As measured, VO2 (P42/mnm) has a volume of 9.77 Å³/atom (diffraction).
Q: What does PET-OMAD-S (machine-learned potential) give for rutile vanadium dioxide in P4$_2$/mnm, No. 136?
A: The volume is 9.5 Å³/atom.